DFT results

Task: estimate the GFN1-xTB (tight binding) result for Mo₃S₈W (Imm2, no. 44) (uniaxial ε_[100] = +1.5%, ε⊥ = 0) (remark: doubtful: it relaxed to a cell whose proportions differ from the given one's by over 8%).
Answer: orientationally averaged effective hole mass (harmonic average) 0.925 m0, E(ε) − E(0) 1.953 meV/atom and σ (uniaxial, tension positive) 2.324 GPa

Q: What does SevenNet-l3i5+D3(BJ) (machine-learned potential) give for 2H-CSi (B4-type starting model)?
A: The mean atomic volume is 10.3 Å^3/atom.
In the lab, it shows a volume of 10.34 Å³/atom (diffraction).

Task: estimate the GGA-PBEsol result for Al₂BiO₆Ti (R3, no. 146) (sheared by +3% between the [112̄0] and [11̄00] axes) (remark: doubtful: the gap is so narrow that the bands may be crossed or inverted).
Answer: calculated Eg 0.06 eV

Task: estimate the WC result for antifluorite Mg₂Sn (under 8 GPa).
Answer: mean atomic volume 22.6 Å^3/atom
When Mg2Sn (Fm-3m) at ambient pressure is measured, the volume is 25.80 Å³/atom (diffraction).

Task: estimate the B3LYP result for AgCl₂Cu (P4/mmm, no. 123).
Answer: calculated min. direct gap 3.485 eV

Q: What does GGA-PBEsol give for TaNbN2 (Pmm2) (at 6 GPa)?
A: The largest N–ligand distance in the first coordination shell is 2.220 angstrom and the relative volume change is -1.647 %.

Q: What does TPSS give for ZrV5CN5 (P3m1)?
A: The calculated Eg is 0.00 eV.

Q: What does GGA-PBEsol give for Ca₂H₃O₆P (P6̄2m, no. 189) (uniaxial ε_[0001] = +3.6%, ε⊥ = 0)?
A: The calculated Eg is 1.41 eV.